| formula | space group | case | method | remark | result | expt. |
|---|---|---|---|---|---|---|
| Zn4SSe3 | P3m1 | at 4.5 GPa | PBEsol | without LO-TO splitting | highest Γ-point phonon frequency 339 1/cm | - |
| Ti3Si4C7 | R3m, no. 160 | -1% biaxial strain parallel to (10-10) | r2SCAN | - | static dielectric constant ε0 16.9 | - |
| Cs2LiAlF6 (cesium lithium aluminum fluoride) | P-3m1, no. 164 | lattice fixed to that of Cs2LiRhF6 | r²SCAN+D3(BJ) | without LO-TO splitting | highest Γ-point phonon frequency 657 1/cm | - |
| Co2RhAl3 intermetallic | P4/mmm, no. 123 | - | LDA | - | density of states within about 0.2 eV of the Fermi energy 0.459 states/eV per atom; maximum atom-resolved spin moment 0.000 μB | - |
| Ti2MoWGe4Si4 | C222 | - | PBEsol | - | lowest zone-centre optic mode frequency (negative when imaginary) 113.7 1/cm | - |
| In5ScN6 | P31m | - | AK13 | - | CBM effective mass 0.22 m0 | - |
| TiNbSnC (titanium niobium tin carbide) | P-6m2, no. 187 | - | LDA | - | volume per atom 14.8 Å^3/atom | - |
| gamma-CuI | - | at p = 0.5 GPa | GW (G₀W₀@PBE) | - | theoretical minimum vertical band gap 2.178 eV | CuI (sphalerite, F-43m) at ambient pressure: band gap = 2.95 eV (298 K, direct) |
| tetragonal TmAgTe2 | - | - | MACE-MPA-0 (machine-learned potential) | - | volume per atom 29.1 Å^3/atom | - |
| Ag2AcLaSe4 | P2/m | - | PBEsol | - | CBM effective mass 0.18 m0 | - |
| Al | Cmcm, no. 63 | - | PBEsol | - | volume per atom 17.3 Å^3/atom | Al (Fm-3m): volume = 16.60 Å³/atom (diffraction) |
| Pt2Mo-type VNi2 | - | +1.6% biaxial strain parallel to (010) | MEAM (force field) | doubtful: it relaxed to a cell whose proportions differ from the given one's by over 8% | E_strain 9.268 meV atom⁻¹; direction-averaged in-plane stress σip (positive for tension) 7.240 GPa | - |
| InTaF6 (indium tantalum fluoride) | Fm-3m, no. 225 | - | r2SCAN | - | volumetric mass density 3.309 g cm⁻³; mean nearest-neighbor separation 2.016 Å; lattice parameter along the a axis 9.369 Å | - |
| KNa2POS3 | Cm, no. 8 | at p = 1 GPa | r2SCAN | without LO-TO splitting | highest Γ-point phonon frequency 1026 1/cm | - |
| V2GaC MAX phase | - | -1.5% biaxial strain parallel to (0001) | HSE06 | - | lowest zone-centre optic mode frequency (negative when imaginary) 101.6 1/cm | - |
| ordered Mg0.5Zn1.5Cu | Cmmm, no. 65 | - | SevenNet-l3i5 (machine-learned potential) | - | max. Γ phonon freq. (computed cell) 285.6 1/cm | - |